Simulation summary

Cu2NiSn [Pm, #6], -0.5% uniaxial strain parallel to [100] by MACE-MPA-0 (machine-learned potential) => volume 14 Å³ per atom [observed: unstrained Cu2NiSn (Fm-3m): volume = 13.26 Å³/atom (diffraction)]
AlN [P63/mmc, #194] by SevenNet-l3i5 (machine-learned potential) (remark: doubtful: it includes the strain energy of another functional's geometry) => energy of formation -0.9 eV per atom [observed: AlN (wurtzite, P63mc): formation enthalpy = -318.4 kJ/mol (300 K)]